rhombohedral Bi (R-3m), +1.5% uniaxial strain along [1-100]; PBEsol; volume 35 Å^3/atom [experiment: unstrained Bi (R-3m): volume 35.39 Å³/atom (diffraction)]
3R-TaS2 (R3m), +1% biaxial strain in the (0001) plane; rev-vdW-DF2; volume 19 Å^3/atom [experiment: unstrained TaS2 (Fmm2): volume 35.06 Å³/atom (diffraction)]
BaCaSe2 (P63/mmc); SCAN; volume 31 Å^3/atom
Zn3Mg2STe4 (#160), +1% biaxial strain parallel to (11-20); MACE-MPA-0+D3(BJ) (machine-learned potential); volume 29 Å^3/atom
SnGe4S2Te3 (#8); PBEsol; volume 24 Å^3/atom
TiMoWC3 (#174); vdW-DF3-opt2; volume 10 Å^3/atom
Sc3C2 (#164), under 10 GPa; PBEsol; volume 13 Å^3/atom
Al3PdTi2 (#166); MACE-MPA-0 (machine-learned potential); volume 16 Å^3/atom
AuScO2 (#166), +2% biaxial strain parallel to (0001); r²SCAN; volume 14 Å^3/atom
Zn3PbSe2Te2 (#6); PET-OMat-S (machine-learned potential); volume 30 Å^3/atom
ordered W0.5Mo0.5Rh (#123); PBEsol; volume 14 Å^3/atom
c-boron nitride; HISS; volume 6 Å^3/atom [experiment: volume 5.91 Å³/atom (diffraction)]
Li2CsAsBr6 (#148); r²SCAN; volume 34 Å^3/atom
BiCsN (#12); PBEsol; volume 36 Å^3/atom
Lu3LaS4TeSe (#1); r²SCAN+D4+SOC; volume 28 Å^3/atom
Zn2Sn2AsBi2Sb (#1); HSE06; volume 31 Å^3/atom
CsHPo (Amm2); r²SCAN; volume 38 Å^3/atom
Al4TeSeS2Br4 (#1); MACE-MPA-0+D3(BJ) (machine-learned potential); volume 29 Å^3/atom
Zr3CN2 (#8); PET-OMAD-S (machine-learned potential); volume 12 Å^3/atom
sphalerite zinc telluride, under uniaxial strain of +0.8% in the [111] direction; r²SCAN; volume 29 Å^3/atom [experiment: unstrained ZnTe (F-43m): volume 28.08 Å³/atom (diffraction)]
BeSnSb2 (I-42d); HSE06; volume 28 Å^3/atom
ordered InP0.75Sb0.25 (#160); r²SCAN; volume 28 Å^3/atom
rock salt cesium fluoride (#225), under uniaxial strain of +0.8% in the [001] direction; rSCAN; volume 27 Å^3/atom [experiment: unstrained CsF (Fm-3m): volume 27.11 Å³/atom (diffraction)]
BiNO2F6 (#65); r²SCAN+D3(BJ); volume 14 Å^3/atom
CdZn2Se2Te (#36); HSE06; volume 27 Å^3/atom
Al4PtRh3 (#47), under 3 GPa; HSE06; volume 13 Å^3/atom
Al2ScSi2 (#164); LDA; volume 18 Å^3/atom
NbCrC2 (P4/mmm); PBEsol; volume 10 Å^3/atom
cupric oxide (#131), under uniaxial strain of -0.8% in the [100] direction; PET-MAD-S 1.6 (machine-learned potential); volume 11 Å^3/atom [experiment: unstrained CuO (C2/c): volume 10.13 Å³/atom (diffraction)]
Pd2InHf (P4/mmm); LDA; volume 17 Å^3/atom
KScPo2 (P63/mmc); PET-MAD-S 1.6 (machine-learned potential); volume 35 Å^3/atom
Zn2NbTi (#123); rev-vdW-DF2; volume 16 Å^3/atom